DFT results

Calculations on the neutral molybdenum vacancy (site 3 of 5) in WMo11 (No. 71) (simulation box of 24 atoms) with DFT-r2SCAN yield a density of states within about 0.4 eV of the Fermi level of 0.644 states/eV per atom. With mBEEF, we obtain for a neutral antimony-on-zirconium antisite defect (17-fold site) in Zr5Sb3P (No. 193) (simulation box of 36 atoms) a density of states within about 0.4 eV of the Fermi level of 0.535 states/eV per atom. Calculations on mercury substituting for zinc (9-fold site) in Y3Zn4Al7 (No. 12) (1/12 substitution) with DFT-PBEsol yield a density of states within about 0.4 eV of the Fermi level of 0.366 states/eV per atom. With r2SCAN+rVV10, we obtain for Sn2Ge6Se7Te (No. 8) a calculated widest gap near the Fermi level of 0.828 eV and a calculated gap between filled and empty levels of 0.828 eV. Calculations on a (110) film of Ti4FeNi (about 8 Å thick, with Cu for the outermost Fe) with DFT-HSE06 yield a work function of 4.0 eV. With DFT-r2SCAN, we obtain for Co2Ni2InSb (11-20) (No. 187) (film 8.5 angstroms in thickness) (remark: not the ground state) a density of states within about 0.2 eV of the Fermi level of 0.608 states/eV per atom, a spin polarisation near the Fermi level of -36.99 % and a largest spin moment on one atom of 2.020 μB. Calculations on the (11-20) surface of La2SbSe (R-3m) (6.6 Å film) with DFT-r2SCAN yield a mean distance to the nearest neighbour of 3.071 Å, a distance between the film's outermost nuclei of 4.899 Å and a shortest distance between two atoms of 2.982 Å. With r2SCAN+D4+SOC, we obtain for bismuth substituting for antimony (site 2 of 2) in B7P3As2Sb2 (No. 160) (1/8 substitution) a calculated gap between filled and empty levels of 0.098 eV. With DFT-HSE06, we obtain for Sr3CoC3P2N (No. 6) a calculated band gap of 0.8 eV. Calculations on zirconium sulfocarbide MAX phase (11-20) (No. 194) (film 6.8 angstroms in thickness) with DFT-r2SCAN yield a calculated band gap of 0.0 eV. In experiments on bulk Zr2CS (211 MAX phase, hexagonal, P63/mmc), the band gap is 0 eV (metallic, no gap). With HSEsol, we obtain for Cd substituting for Ca in rock-salt CaO (Fm-3m) (1 in 16) a calculated widest gap near the Fermi level of 5.182 eV and a calculated gap between filled and empty levels of 5.182 eV. Measurements on undoped CaO (Fm-3m) find a band gap of 7.0 eV. With DFT-r2SCAN, we obtain for Fe2Al (I41/amd) a magnetic moment of 1.7 μB/atom. With DFT-HSE06, we obtain for ZrMnPt2 (100) (No. 139) (film 12.0 angstroms in thickness) a magnetic moment of 1.1 μB/atom. With DFT-r2SCAN, we obtain for Y2AsSb (No. 194) a volume of 28 Å³/atom. With DFT-PBEsol, we obtain for ZnSi2O5 (001) (No. 63) (film 4.9 angstroms in thickness) a calculated band gap of 2.5 eV. Calculations on NbSn (001) (No. 63) (film 4.4 angstroms in thickness) with DFT-HSE06 yield a work function of 4.1 eV.